First-principles data

Formula  Symmetry  System  experiment  Method  Remark  Result
PbZnSeTe  R3m  -  -  GGA-PBEsol  -  theoretical density 7.855 g cm⁻³; mean nearest-neighbour distance 2.836 Å; unit cell dimension a 4.128 Å; unit cell dimension c 20.59 Å; mean bond length between the Zn site and its 6 nearest neighbours 2.784 Å
BiSbN2F2  -  two-dimensional structure, on the lattice of BiAsN2F2  -  PBE+D3  -  E_vac − E_VBM 6.0 eV
ordered Cd0.75Zn0.25S  Pm  -1% biaxial strain in the (001) plane  -  HSE06@PBE  -  calculated electronic band gap 2.2 eV
indium nitride  F-43m  -  InN (P63mc): volume = 15.39 Å³/atom (diffraction)  GGA-PBE  -  atomic volume 16 Å³ per atom
NiCrF5  C2/c  -  -  PBE+U  -  atomic volume 12 Å³ per atom
rutile TiO2  P42/mnm  -1% uniaxial strain along [100]  unstrained TiO2 (rutile, P42/mnm): band gap = 3.0 eV (bulk)  GW (G0W0@PBEsol)  doubtful: the step to a band edge, which was taken from another method's bands, may not hold here  calculated electronic band gap 3.2 eV
Nb2AsP  Imm2  -  -  PET-OMat-S (machine-learned potential)  -  bulk modulus 172 GPa
Li9Si4  P63/mmc  -  -  MACE-MPA-0 (machine-learned potential)  -  bulk modulus 40 GPa
HgZn2STe2  P3m1  -  -  GGA-PBE  -  atomic volume 29 Å³ per atom
In3Sb2As  P3m1  -  -  B3LYP  doubtful: the run may have ended in a false, metastable or unconverged electronic or spin state  calculated electronic band gap 0.5 eV
ordered WS0.5Se1.5  C2/m  +1% biaxial strain in the (100) plane  -  PBE+D3(BJ)  -  energy relative to the unstrained structure 2.722 meV per atom; average in-plane stress (tensile positive) 2.400 GPa
Sr2GeMnO6  P-3m1  on the lattice of Sr2PbMnO6  -  GGA-PBEsol  -  magnetic moment 0.3 μB per atom
Ni3CuAl4  R-3m  -  -  rVV10  -  atomic volume 12 Å³ per atom
ordered Sn0.3Si0.7  Imm2  -  -  GGA-PBEsol  -  heat of formation 0.1 eV atom⁻¹
Li2SO3  Cc  -  -  MACE-MPA-0 (machine-learned potential)  -  atomic volume 11 Å³ per atom
FePtNi6  P4/mmm  +1.2% shear strain between [110] and [001]  -  GGA-PBEsol  -  electronic DOS in a window of about ±0.2 eV centered on the Fermi energy 1.250 states/eV per atom; spin polarization around the Fermi energy -61.51 %; maximum site-projected spin moment 2.808 μ_B; energy relative to the unstrained structure 0.681 meV per atom; shear stress component 1.645 GPa